CsNaCdS2 (space group I-4m2, tetragonal) | mBEEF | directionally averaged hole effective mass (harmonic mean): 1.262 m₀
LiTl (space group Pm-3m) | r2SCAN | volume: 20.5 Å³/atom; vs lab value: volume = 20.32 Å³/atom (diffraction)